Ca4GeP in P4/mmm by DFT-PBEsol => computed energy gap 0.00 eV
Zr2Al3 in P4/m by PET-MAD-S 1.6 (machine-learned potential) => enthalpy of formation -0.52 eV atom⁻¹ [expt.: Zr2Al3 (orthorhombic Zr2Al3 type (oF40), Fdd2): formation enthalpy = -298 kJ/mol (298 K, solution calorimetry in liquid Al)]
Ta6C5 in C2/m by SevenNet-l3i5 (machine-learned potential) => lowest q = 0 optical phonon frequency ν_opt (minus sign if imaginary) 88.69 cm⁻¹
Mo3SSe3Te2 in P3m1 by r2SCAN-L (remark: doubtful: it includes the strain energy of another functional's geometry) => enthalpy of formation -0.38 eV atom⁻¹
Hg2GeTe4 in I-42m by r2SCAN+D3(BJ)-ATM => electron band mass 0.10 m₀
ReAlGe in P4/nmm, on the lattice of ReAlSi by GW (G0W0@r2SCAN) => computed energy gap 0.25 eV
Mg4RhAu in P4/mmm by SCAN+rVV10 => enthalpy of formation -0.55 eV atom⁻¹
BaSrCa2Zn2Te6 in Amm2 by DFT-r2SCAN => mass density 5.050 g/cm³, mean distance to the closest neighbouring atom 2.883 Å, a 11.89 Å, lattice constant b 4.470 Å, cell parameter along the c axis 14.87 Å, mean bond length at the Ba site for 6-fold coordination 3.507 Å
ZrVW2N2 in Amm2, on the lattice of ZrTiW2N2 by DFT-PBEsol => density of states within about 0.2 eV of the Fermi energy 0.646 states/eV per atom, directionally averaged bare plasma frequency 3.574 eV, directionally averaged resistivity–mean free path product 12.81 10⁻¹⁶ Ω m²
ScTlSnBr6 in P312, -1.5% uniaxial strain along [1-100] by DFT-r2SCAN => atomic volume 36.3 Å³/atom
thallium hexafluoroarsenate (TlAsF6) in R-3 by PET-OMat-S (machine-learned potential) => atomic volume 16.8 Å³/atom
molybdenum mononitride (MoN) in P63/mmc, +2.4% biaxial strain in the (10-10) plane by DFT-HSE06 => computed energy gap 0.00 eV [expt.: unstrained MoN (hexagonal, ordered, P63mc): band gap = 0 eV (a metal, no gap)]
CaLaNiCu in Amm2, -4.5% uniaxial strain along [001] by DFT-PBEsol (remark: without LO-TO splitting) => ω_max(Γ) 189 cm⁻¹
Ca3SbIBr2 in P4/mmm by r2SCAN+D3(BJ)+SOC => enthalpy of formation -1.98 eV atom⁻¹
La2CuAl in Pmm2 by mBEEF => atomic volume 24.6 Å³/atom
Mn2FePt9 in P-3m1 by PET-OMat-S (machine-learned potential) => elastic tensor component C44 65.53 GPa, VRH Poisson's ratio 0.328, polycrystalline longitudinal sound velocity 4.106 km s⁻¹, transverse acoustic velocity vT in polycrystalline form 2.076 km s⁻¹, elastic Debye temperature θD 280.6 K
La2Zr2O5Se2 in I4/mmm, at 6 GPa by DFT (LDA) => computed minimum direct energy gap 1.578 eV
Ag3TlBi2O6 in C2/m by DFT-PBEsol (remark: doubtful: the cell and its end members may not have kept one structure) => ΔH_mix relative to AgTlO2 (R-3m) and AgBiO2 (R-3m) -16.54 meV atom⁻¹
Sr2LaFeRu2O9 in P-3m1 by DFT-HSE06 => computed energy gap 0.00 eV
SrAu2Cd in R-3m, on the lattice of SrAu2In by DFT (LDA) => computed energy gap 0.00 eV
CaAg2S2 in P-3m1 by DFT (LDA) => elastic tensor component C13 56.30 GPa, elastic tensor component C33 114.3 GPa, elastic tensor component C44 34.77 GPa, VRH Poisson's ratio 0.322, polycrystalline longitudinal sound velocity 4.698 km s⁻¹, transverse acoustic velocity vT in polycrystalline form 2.410 km s⁻¹
PbGeTe4 in I422 by DFT (LDA) => enthalpy of formation 0.00 eV atom⁻¹
MgLaZn2Ga in I-4m2 by TM => density of states within about 0.2 eV of the Fermi energy 0.557 states/eV per atom
rutile tin dioxide in P42/mnm, +2% biaxial strain in the (100) plane by DFT (LDA) => energy relative to the unstrained structure 6.651 meV atom⁻¹, average in-plane stress (tensile positive) 4.409 GPa